First-principles data

tetragonal TaHfC₂ (tantalum hafnium carbide) [P4/mmm], lattice parameters set to TaNbC₂ values | WC | near-Fermi-level density of states (DOS, window half-width ≈ 0.2 eV) 0.259 states/eV per atom | average Fermi velocity 8.136 10⁵ m/s
tetragonal In₂BP₃ [I4̄m2] | PET-OMAD-S (machine-learned potential) | second-order elastic constant C44 40.96 GPa | Voigt-Reuss-Hill Poisson ratio ν_VRH 0.309 | theoretical Vickers hardness (H_v, empirical model) 5.628 GPa | polycrystalline longitudinal sound velocity 5.410 km/s | polycrystalline transverse sound velocity 2.844 km/s | Debye temperature from elastic wave velocities 348.7 K
orthorhombic InCl (indium chloride) [Cmcm] | PBEsol | crystal density 4.527 g/cm3 | ⟨d_NN⟩ 2.828 Å | lattice parameter a 4.247 Å | b 11.89 Å | unit cell dimension c 4.365 Å | ⟨d⟩ from the Cl site to its 5 NNs 3.043 Å [experimental value: density = 4.18 g/cm³ (red, 298 K)]
nickeline (NiAs), at 10 GPa | PBEsol | out-of-plane (c-axis) ρλ product 7.539 10⁻¹⁶ Ω m²
CuAu-ordered Ga₀.₅Al₀.₅N, +0.5% (001) biaxial strain | PBEsol | second-order elastic constant C33 264.4 GPa | second-order elastic constant C44 161.9 GPa | E_strain 0.336 meV per atom | Voigt-Reuss-Hill Poisson ratio ν_VRH 0.258 | polycrystalline longitudinal sound velocity 8.492 km/s | polycrystalline transverse sound velocity 4.850 km/s
tetragonal Ca-Pb compound CaPb [P4/mmm] | r²SCAN | near-Fermi-level density of states (DOS, window half-width ≈ 0.4 eV) 0.387 states/eV per atom
cubic AlSb (aluminum antimonide) [F4̄3m], at 2 GPa | WC | theoretical energy gap 1.07 eV [experimental value: AlSb (F-43m) at ambient pressure: band gap = 1.6 eV]
sudburyite (PdSb) [P6₃/mmc] | PBE | cell volume per atom 21.1 Å^3/atom [experimental value: volume = 20.10 Å³/atom (diffraction)]
rock-salt NaCl [Fm3̄m] | PBEsol | effective mass of electrons 0.39 mₑ
tetragonal TiH₂, +1.12% [001]/[110] shear strain | r²SCAN | room-temperature resistivity 21.4 μΩ-cm [experimental value: unstrained TiH2 (Fm-3m): resistivity = 71 μΩ cm (polycrystal, 298 K, AC impedance at 10 Hz)]
cubic Ag-Cu-Pt compound AgCuPt [F4̄3m] | PBEsol | lowest ω_opt(Γ) (< 0 if imaginary) 142.4 cm^-1 | electron MFP at 300 K 28.35 nm
orthorhombic ordered Si₀.₇₅Ge₀.₂₅O₂ [Immm] | PBEsol | polycrystalline transverse sound velocity 6.233 km/s | Debye temperature from elastic wave velocities 1017 K